Calculated properties

When MgZn4Se3Te2 in Cm (+2% biaxial strain in the (001) plane, other dimensions held) is calculated with HSE06, the calculated smallest direct gap is 2.079 eV.
When MgMnNi4Au2N2 in I4/mmm (biaxially strained by -3% in the (100) plane) is calculated with r2SCAN+rVV10 (remark: not the ground state), the calculated band gap Eg is 0.00 eV.
When HfZrCS in R3m is calculated with HSE06, the calculated band gap Eg is 0.00 eV.
When S in Cmcm is calculated with vdW-DF3-opt1, the calculated smallest direct gap is 1.028 eV.
Experimentally, unstrained PbS0.5Se0.5 (alloy, Fm-3m) has a band gap of 0.33 eV (300 K). We ran HSE06 on Pb2SSe in C2/m (biaxially strained by -3% in the (001) plane) and found that its calculated smallest direct gap is 0.603 eV.
We ran HSE12s on InBSb2 in P-4m2 (+2% uniaxial deformation along [100]) and found that its volume per atom is 25.7 A^3/atom.
When SiSn in Pnnm is calculated with HSE06, the calculated smallest direct gap is 0.746 eV.
We ran HSE06 on CaRhP in P63/mmc and found that its volume per atom is 19.4 A^3/atom.
We ran WC on CuMnAs in P4/nmm (remark: not the ground state) and found that its total magnetic moment per atom is 0.92 μ_B/atom.
When Li2InGaS3Se in P1 is calculated with PET-OMat-S+D3(BJ) (machine-learned potential), the bulk elastic modulus is 44 GPa.
When ZrCl4 (P2/c) is measured, the volume is 27.82 Å³/atom (diffraction). When ZrCl4 in I-42m is calculated with LDA, the volume per atom is 27.6 A^3/atom.
When Al6P5As in C222 is calculated with r²SCAN, the lowest optical phonon frequency at Γ (imaginary shown as negative) is 121.8 cm^-1, the direction-averaged lattice contribution to the thermal conductivity at 300 K is 51.05 W/m·K and the κl,avg (300 K, no isotope scattering) is 51.05 W/m·K.